DFT results

RS-DDH predicts that h-BN (space group P6_3/mmc, no. 194) (uniaxial [1-100] strain of -0.75%) has a calculated direct band gap of 6.835 eV. Experiment gives BN (hexagonal (h-BN), P63/mmc) a smallest direct gap of 6.4 eV (film, 300 K, photocurrent spectroscopy).